Calculated properties

triclinic C₂₂H₃₂S₄ (P1̄, #2)
functional: DD-PBE0
calculated band gap: 3.9 eV

RbGaBr6 (P1)
functional: GW (G0W0@r2SCAN)
calculated smallest direct gap: 5.147 eV

Hf3Nb3Ir2 (Pmm2)
functional: r2SCAN-L
volume: 18 Å³ per atom

hexagonal ReFe₆Ge₆ (P6/mmm, #191)
functional: SOGGA
calculated band gap: 0.0 eV

orthorhombic FePd₆Ni₂ (Fmmm, #69)
functional: r2SCAN
density of states within about 0.2 eV of the Fermi level: 0.655 states/eV per atom
spin polarisation near the Fermi level: -60.02 %
largest spin moment on one atom: 3.419 μB

CrPt3 (P63/mmc), on the lattice of CrCo3
functional: PBEsol+DMFT
largest lasting moment of a d shell in the paramagnet: 0.483 μB
largest instantaneous moment of a d shell: 1.966 μB
mass enhancement of the quasiparticles: 1.216

rhombohedral Li₂Lu₂Pd₂PbSi (R3m, #160)
functional: HSE06
mean electron mass: 0.31 electron masses

3R-tantalum disulfide, biaxial ε_∥ = -0.5%, (0001) plane
functional: r2SCAN+D3(BJ)
strain normal to the (0001) plane: 0.117 %

cubic ErZrCo₂ (Fm3̄m, #225), (110)-plane biaxial strain: +3%, cell clamped out of plane
functional: HSE06
calculated band gap: 0.0 eV

cubic TiPt₄Cu (F4̄3m, #216), at the lattice parameters of TiCo₄Cu
functional: HSE06
calculated band gap: 0.0 eV

Nb6W (C2/m)
functional: r2SCAN
density: 9.967 g/cm³
mean distance to the nearest neighbour: 2.808 Å
lattice constant a: 10.39 Å
lattice constant b: 3.268 Å
lattice constant c: 7.345 Å
β of the conventional cell: 98.17 °

MnCoC2 (Pm)
functional: PBEsol+DMFT
largest lasting moment of a d shell in the paramagnet: 2.442 μB
largest instantaneous moment of a d shell: 2.940 μB

trigonal MoTa₂Se₃Te₃ (P3m1, #156)
functional: r2SCAN+rVV10
energy of formation: -0.5 eV per atom

Pb3SnTi2O9 (Pm)
functional: revTPSS
remark: doubtful
hole mass (harmonic mean over directions): 0.571 m_e

RbInS2 (R-3m)
functional: PBEsol
shear modulus (Hill average): 23.81 GPa
Young's modulus (Hill average): 61.30 GPa
elastic constant C11: 80.27 GPa
elastic constant C12: 36.74 GPa
elastic constant C13: 28.38 GPa

cubic MgNbCo₂ (Fm3̄m, #225)
functional: r2SCAN
elastic constant C12: 110.7 GPa
elastic constant C44: 98.71 GPa
largest spin moment on one atom: 0.898 μB
Poisson's ratio (Hill average): 0.268
longitudinal speed of sound in a polycrystal: 6.196 km/s
transverse speed of sound in a polycrystal: 3.487 km/s

trigonal SbGaN₂ (P3̄m1, #164)
functional: PBEsol
density of states within about 0.4 eV of the Fermi level: 0.172 states/eV per atom
shear modulus (Hill average): 24.10 GPa
Young's modulus (Hill average): 63.32 GPa
elastic constant C11: 287.2 GPa
elastic constant C12: 124.8 GPa
elastic constant C13: 8.62 GPa

beta-mercury sulfide, biaxial ε_∥ = -0.75%, (001) plane
functional: HSE06
calculated smallest direct gap: 0.404 eV
measured: HgS (F-43m): optical gap 0.54 eV (film, absorption edge from transmission and reflection)

Cu2HgGeS3Se (Cm)
functional: PBE0-1/3
volume: 21 Å³ per atom

monoclinic Tl₂SrZn₂S₄ (C2/m, #12)
functional: LDA
remark: doubtful: it includes the strain energy of another functional's geometry
energy of formation: -0.9 eV per atom

trigonal SnPtSSe₃ (P3m1, #156)
functional: rev-vdW-DF2
density of states within about 0.2 eV of the Fermi level: 0.098 states/eV per atom

hexagonal V₂CO (P6₃/mmc, #194)
functional: HSE06
calculated band gap: 0.0 eV

Ti5Ir (Cmmm)
functional: LDA (VWN)
density of states within about 0.2 eV of the Fermi level: 1.707 states/eV per atom

cubic HfNb₃Co₈Al₄ (Pm3̄m, #221)
functional: rMS-RPBEl
density of states within about 0.4 eV of the Fermi level: 0.311 states/eV per atom
spin polarisation near the Fermi level: 95.81 %
largest spin moment on one atom: 1.012 μB